DFT results

Ni6NbTe2 in I4mm, tetragonal, compare: mixture
functional: RPBE
band gap in RPBE: 0.00 eV

Li3Ni4Ge2 in P-3m1, compare: mixture
functional: RPBE
band gap in RPBE: 0.00 eV

AlNi2Sc in Fm-3m, cubic, compare: mixture
functional: RPBE
band gap in RPBE: 0.00 eV

GaMg16Ra2 in R3m, rhombohedral, compare: mixture
functional: RPBE
band gap in RPBE: 0.00 eV

ordered Zr0.75Ti0.25N in R-3m, rhombohedral, compare: mixture
functional: RPBE
band gap in RPBE: 0.00 eV

InPd7Si2 in I4/mmm, tetragonal, compare: mixture
functional: RPBE
band gap in RPBE: 0.00 eV

CuAl2-type NiZr2, compare: mixture
functional: RPBE
band gap in RPBE: 0.00 eV
experiment: band gap 0 eV (a metal, no gap)

chalcopyrite GaCuTe2, compare: mixture
functional: RPBE
band gap in RPBE: 0.11 eV
experiment: band gap 1.24 eV (at about 300 K)